First-principles data

r²SCAN predicts that orthorhombic InYSr [No. 62] has an energy of formation of -0.5 eV/atom.
r²SCAN gives the (100) face of orthorhombic MgLa2O4 [No. 64] an ionization energy of 5.5 eV.
HSE06 gives monoclinic Mg2SrBa3Si4O14 [No. 8] a calculated least direct gap of 6.41 eV.
r²SCAN predicts that the (102) face of tetragonal ZnPdTi4 [No. 123] has a surface energy of 2.1 J/m2.
r²SCAN predicts that the (211) surface of Ta3Sn [Pm-3n] has a work function of 4.0 eV.
r²SCAN gives trigonal Co3MnGe2 [No. 164] an energy of formation of -0.2 eV/atom.
r2SCAN+rVV10 predicts that monoclinic Al2Cu2Te3S [No. 5] has an energy of formation of -0.5 eV/atom.
diffusion Monte Carlo on cohesion (with LDA's fixed nodes) predicts that triclinic Sr2Te3 [No. 2] has a cohesive energy by diffusion Monte Carlo of 3.67 eV per atom.
r²SCAN predicts that the (11-21) face of hexagonal Fe3Zr2Si [No. 194] has a surface energy of 2.4 J/m2.
r²SCAN gives the (001) face of orthorhombic Al3Ti10Sb3 [No. 42] a surface energy of 1.6 J/m2.
When TaLi3O4 (C2/c) is measured, the smallest direct gap is 4.85 eV (diffuse reflectance). HSE06 predicts that β-TaLi3O4 [No. 15] has a calculated least direct gap of 6.31 eV and a calculated band gap with spin-orbit coupling of 6.21 eV.
r2SCAN+U predicts that orthorhombic MnTbO3 [No. 62] has a gain of a spin spiral over the lowest collinear order of 0.0 meV per magnetic atom, a share of a twist's cost that competing couplings take away of 35 %, an angle from collinear of the spiral's nearest spins that turn of 0.00 ° and a twist of the spin spiral of 0 ° per nm.
As measured, Fe(OH)2 (Cmcm) has a volume of 7.45 Å³/atom (diffraction). HSE06+D3 predicts that Fe(OH)2 [P-3m1] has a volume of 8 Å³/atom.
r²SCAN gives triclinic RuP3 [No. 2] a shear modulus of 128 GPa and a Young's modulus of 308 GPa.
r²SCAN predicts that the (001) face of orthorhombic Sc3GeSe2 [No. 71] has a work function of 2.9 eV.
When KF (Fm-3m) is measured, the volume is 19.11 Å³/atom (diffraction). r²SCAN predicts that cubic KF [No. 225] has a volume of 19 Å³/atom.
HSE06 predicts that monoclinic HgCu2GeSe2S2 [No. 5] has a calculated band gap of 0.8 eV.
r²SCAN predicts that hexagonal Mn3VZr2 [No. 194] has a bulk modulus of 78 GPa.
diffusion Monte Carlo on cohesion (with LDA's fixed nodes) predicts that tetragonal AlNaS2 [No. 122] has a cohesive energy by diffusion Monte Carlo of 4.10 eV per atom.
r²SCAN gives cubic Y2CaO4 [No. 227] a density of 4.23 g/cm³, an energy above competing phases of 56 meV/atom and a cohesive energy of 6.72 eV/atom.
r²SCAN predicts that the (112) face of tetragonal Sn4Pd15Y [No. 123] has a surface energy of 1.5 J/m2.
a learned potential gives Ti2VPd [P4/mmm] (pair: Ti V) a cost of the cheapest exchange of two atoms by a learned potential, in cells that it relaxed and DFT didn't of 0.51 eV and a height of the lowest other order in the smallest cells, or in any if it lies clearly below the crystal, by a learned potential, in cells that it relaxed and DFT didn't of 149 meV per atom.
r²SCAN gives orthorhombic La3Ge2Si2 [No. 71] a volume of 25 Å³/atom.
In the lab, YB2 (P6/mmm) shows a volume of 12.12 Å³/atom (diffraction). r²SCAN predicts that AlB2-type YB2 [No. 191] has a volume of 12 Å³/atom.